Simulation summary

According to LDA, NaBa3N (space group P63/mmc) (-2% biaxial strain in the (10-10) plane) has a mean atomic volume of 37 A^3/atom.

At the LAK level, MnRuAs (space group P-62m) (+3% biaxial strain in the (0001) plane, other dimensions held) shows a DOS within ~0.2 eV of EF of 0.403 states/eV per atom, a spin polarization around the Fermi energy of 37.52 %, a maximum local spin moment of 4.099 Bohr magnetons, an E(ε) − E(0) of 24.49 meV/atom and a direction-averaged in-plane stress σip (positive for tension) of 7.456 GPa.

At the LDA level, monoclinic ZrO2 (space group P21/c) shows an electron effective mass of 1.33 m0.

At the PBEsol level, wurtzite AlSb (space group P63mc) (-1.5% biaxial strain in the (0001) plane) shows a harmonic mean of the directional hole effective masses of 0.216 m0, an E(ε) − E(0) of 5.100 meV/atom and a direction-averaged in-plane stress σip (positive for tension) of -1.866 GPa. In the lab, unstrained AlSb (zincblende, F-43m) shows a hole mass of 0.4 m_e (300 K).

At the PBE level, Sn3Si (space group P3m1) shows a wavenumber of the lowest-lying optical phonon at the Brillouin zone centre (negative if imaginary) of 36.08 cm-1.

At the PBEsol level, SrHfO3 (space group P4/mbm) (ε = +1.5% along [110], all other strain components zero) shows an E(ε) − E(0) of 2.612 meV/atom and a longitudinal stress in uniaxial tension (+) or compression (−) of 4.429 GPa.

At the r2SCAN level, SnPbSi4Ge6 (space group Pm) ((010) biaxial strain, ε = -1.5%) shows a mean atomic volume of 23 A^3/atom.

At the LDA level, a two-dimensional crystal of GeSe shows a wavenumber of the lowest-lying optical phonon at the Brillouin zone centre (negative if imaginary) of 70.77 cm-1.

According to GLLB-SC, Ga2B3N3P2 (space group Cm) (at 15 GPa) has an electron effective mass of 0.45 m0.

At the bond-order (force field) level, 2H-GaAs (+1.5% [0001] uniaxial strain) shows a wavenumber of the lowest-lying optical phonon at the Brillouin zone centre (negative if imaginary) of 93.55 cm-1.

According to SevenNet-l3i5+D3(BJ) (machine-learned potential), MgZn5O6 (space group R3) (remark: without LO-TO splitting) has a highest optical phonon frequency at Γ of 533 cm-1.

According to r2SCAN, Li2AgGe (space group R-3m) has a DOS within ~0.4 eV of EF of 0.161 states/eV per atom.

At the PBEsol level, CdMg3S2Te2 (space group Cmm2) shows an E_f of -0.9 eV atom⁻¹.

According to LDA, a sheet of W3S4Se2 has a calculated Eg of 1.9 eV.

According to PBEsol, Ga2Al2SnO8 (space group C2/m) has a mean atomic volume of 11 A^3/atom.

According to LDA, Zr4Mo2CN (space group P-3m1) has a DOS within ~0.2 eV of EF of 1.095 states/eV per atom.

According to WC, Ni9Al2Ge (space group P-3m1) has a magnetic moment per atom of 0.0 μB/atom.

According to PBEsol, Li4TeO5 (space group P-1) has an electron effective mass of 0.65 m0.

At the LDA level, La2Ag2Hf3O10 (space group I4/mmm) shows an electron effective mass of 0.61 m0.

According to rev-vdW-DF2, GaAlB2As4 (space group Pmm2) (remark: doubtful) has a DOS within ~0.2 eV of EF of 0.367 states/eV per atom.

According to GFN1-xTB (tight binding), W3ReSe8 (space group Pmm2) has a mean atomic volume of 19 A^3/atom.

At the r2SCAN level, KLuS2 (space group R-3m) ((10-10) biaxial strain, ε = -3%) shows a wavenumber of the lowest-lying optical phonon at the Brillouin zone centre (negative if imaginary) of 111.5 cm-1, an average ε∞ of 4.659 and a mean long-wavelength refractive index of 2.159.

At the ADP (force field) level, ZrNb3 (space group Cmmm) (+2.4% biaxial strain in the (001) plane, other dimensions held) (remark: doubtful: it relaxed to a cell whose proportions differ from the given one's by over 8%) shows an E(ε) − E(0) of 21.85 meV/atom and a direction-averaged in-plane stress σip (positive for tension) of 7.440 GPa.

At the PBE level, YGdV2O6 (space group P4/mmm) (fixed LaGdV2O6 cell) (remark: doubtful) shows a magnetic moment per atom of 0.7 μB/atom.

According to PBEsol, Na2BiNbO6 (space group R3) (remark: doubtful) has a calculated Eg of 1.3 eV.

At the PBEsol level, TiPbCSn (space group P3m1) (at p = 4 GPa) shows an a-axis lattice constant of 3.339 angstrom, a ρ_calc of 8.233 g cm⁻³, an average nearest-neighbor distance of 2.364 angstrom, a shortest Sn–neighbor distance in the first coordination shell of 2.098 angstrom and a longest Sn bond length in the first coordination shell of 2.111 angstrom.

According to PBE, Ga3Al3AsP5 (space group P1) (at 0.5 GPa) has a harmonic mean of the directional hole effective masses of 0.261 m0.

At the PBE level, alpha-cristobalite GeO2 (space group P41212) ((001) biaxial strain, ε = +2%) shows an a-axis lattice constant of 5.180 angstrom, a lattice constant c of 7.237 angstrom, a ρ_calc of 3.579 g cm⁻³, an average nearest-neighbor distance of 1.779 angstrom, a shortest Ge–neighbor distance in the first coordination shell of 1.779 angstrom and a longest Ge bond length in the first coordination shell of 1.785 angstrom. Experimentally, unstrained GeO2 (rutile, P42/mnm) has a density of 6.2777 g/cm³ (298 K, X-ray density). Experimentally, unstrained GeO2 (α-cristobalite type, P41212) has a = 4.99, c = 7.06 Å.

At the PBEsol level, hR6-CaSi2 shows an a-axis lattice constant of 3.856 angstrom, a lattice constant c of 29.91 angstrom, a ρ_calc of 2.490 g cm⁻³ and an average nearest-neighbor distance of 2.591 angstrom. Experimentally, CaSi2 (R-3m) has a = 3.856, c = 30.643 Å (6R polytype, hexagonal setting, powder X-ray diffraction with LaB6 standard) and a density of 2.5 g/cm³ (298 K).

At the PET-OMat-S (machine-learned potential) level, LuNiFeO4 (space group R3m) shows a K0 of 151 GPa.

According to r2SCAN, KRbAu2 (space group Fm-3m) (remark: without LO-TO splitting) has a highest optical phonon frequency at Γ of 103 cm-1.

At the PBE level, Pt2Ni2GeSi (space group Cm) (remark: doubtful: it includes the strain energy of another functional's geometry) shows an E_f of -0.4 eV atom⁻¹.